| Formula | Symmetry | System | measured | Method | Remark | Result |
|---|---|---|---|---|---|---|
| AlBN₂ | - | Zn substitutional on B in a sheet, 1 in 8 | - | PET-OMat-S (machine-learned potential) | - | ΔE_sub 3.0 eV |
| In₄Ga₂TeSe₅ | Cm | two-dimensional (2D) nanosheet, 1 layer | - | r2SCAN+rVV10 | - | calculated band gap Eg 1.5 eV |
| ordered Ge₀.₆Si₀.₄ | P1 | As substitutional on Ge (site 2 of 6), 1 in 18 | - | DFT-PBEsol | doubtful | ΔE_sub 0.5 eV |
| rutile HfO₂ (001) surface | - | 8.0 Å film | - | DFT-PBE | doubtful: it includes the strain energy of another functional's geometry | surface energy σ 2.0 J m⁻² |
| K6MnSe4 | P63mc | - | - | DFT-PBE | - | maximum local spin moment 4.757 μB |
| PdPtGe | Pm | - | - | revTPSS | - | mean atomic volume 15 Å^3/atom |
| PdNiSi₄ | R3̄m | neutral Pd vacancy, 24-atom cell, from the pure elements | - | DFT-PBEsol | - | E_form 2.0 eV |
| TaWMo | I4mm | neutral Mo-on-Ta antisite, 27-atom cell | - | DFT-PBEsol | - | average DOS within approximately ±0.4 eV of the Fermi level 0.414 states/eV per atom |
| In₅GaTe₅Se | - | two-dimensional (2D) nanosheet | - | PBE+rVV10L | - | electron affinity χ 4.2 eV |
| AuCuCd2Pb2 | F222 | (110) surface, 9.5 Å film | - | DFT-PBE | - | average nearest-neighbour interatomic distance 2.733 angstrom; film thickness measured between the outermost atomic centers 8.939 angstrom; minimum atomic pair distance r_min 2.600 angstrom |
| ordered NiSi₀.₅Ge₀.₅ (010) surface | Pmc2₁ | 17.0 Å film | - | DFT-r2SCAN | doubtful: it includes the strain energy of another functional's geometry | surface energy σ 2.2 J m⁻² |
| Hf₂TiC₃ (010) surface | Cmmm | 6.8 Å film | - | DFT-PBEsol | - | E_vac − EF 4.3 eV |
| Hf₂ZrTiO₈ | Pmm2 | - | - | DFT-PBE | - | calculated band gap Eg 3.4 eV |
| PbFCl-type CaHBr | - | two-dimensional (2D) nanosheet, 1 layer | - | PBEsol+D3(BJ) | - | calculated band gap Eg 4.1 eV |
| InTe | - | (110)-oriented film, about 11 Å thick | - | DFT-PBE | - | E_vac − EF 4.4 eV |
| TaIrSi (010) surface | Pnma | 7.6 Å film | - | MACE-MPA-0 (machine-learned potential) | - | surface energy σ 2.8 J m⁻² |
| YScInN₃ (010) surface | Imm2 | 9.4 Å film | - | DFT-r2SCAN | - | surface energy σ 1.1 J m⁻² |
| Sc₂ZnO₄ spinel | - | - | - | DFT-PBEsol | - | Voigt-Reuss-Hill Poisson ratio ν_VRH 0.297; polycrystalline longitudinal sound velocity 7.726 km s⁻¹; transverse wave speed cT in a polycrystalline solid 4.152 km s⁻¹; elastic-constant Debye temperature TD 606.2 K |
| ordered Hf₀.₅Zr₀.₅O₂ (010) surface | Pmmn | 5.3 Å film | - | DFT (LDA) | - | surface energy σ 2.1 J m⁻² |
| B2 CoFe | Pm-3m | (110) surface, 9.9 Å film | - | vdW-DF | - | E_vac − EF 4.4 eV |
| MgSn₂Br₆ (101̄0) surface | P3̄1m | 12.3 Å film | - | DFT-PBEsol | - | surface energy σ 0.2 J m⁻² |
| As2O3 | P21/c | sheet, 2 layers | - | DFT (LDA) | - | electron affinity χ 2.6 eV |
| chlorargyrite (AgCl) | - | (001) facet, 11.2 Å film | AgCl (Fm-3m): electron affinity = 3 eV | DFT-PBE | - | electron affinity χ 4.5 eV |
| Ni₂Si | Pnma | Al substitutional on Si, 12.5% Al | - | DFT-PBE | - | average DOS within approximately ±0.4 eV of the Fermi level 0.431 states/eV per atom |
| AuCuSn₂ | P3̄m1 | - | a = 4.26, c = 5.269 Å (single crystal, X-ray diffraction) | DFT-PBE | - | a-axis lattice constant 4.303 angstrom; c-axis lattice parameter 5.347 angstrom; mass density 9.643 g/cc; average nearest-neighbour interatomic distance 2.720 angstrom; minimum atomic pair distance r_min 2.673 angstrom |
| AgP₂ | P2₁/c | - | formation enthalpy = -44.3 kJ/mol | SevenNet-l3i5 (machine-learned potential) | - | ΔEf 0.0 eV per atom |
| gray As | - | - | volume = 21.53 Å³/atom (diffraction) | PBE+D3(BJ) | - | mean atomic volume 21 Å^3/atom |
| ordered Sn₀.₅Si₀.₅O₂ (010) surface | Cmmm | 13.0 Å film | - | PBE0@PBE | - | ionization potential (IP) 9.0 eV |
| FeSi-type CoSi | - | Al substitutional on Si, 1 in 16 | - | DFT-PBEsol | doubtful | total magnetization of the cell 0.210 μB; maximum local spin moment 0.018 μB |
| Ca₂AsCl | P3m1 | Ag substitutional on Ca (6-fold site), under +1.5% of biaxial strain in the (0001) plane (on the ordered crystal's own axes), 1 in 18 | - | DFT-HSE06 | - | calculated maximum bandgap in the neighbourhood of the Fermi energy 1.945 eV; calculated energy of the lowest unoccupied state relative to the highest occupied state 0.387 eV; maximum local spin moment 0.097 μB |
| KO₃Cl | - | (010)-oriented film, about 11 Å thick, with S for the outermost O | - | DFT (LDA) | - | electron affinity χ 3.0 eV |
| InGa₃AsPSb₂ | Cm | - | - | DFT-PBEsol | - | ΔEf -0.2 eV per atom |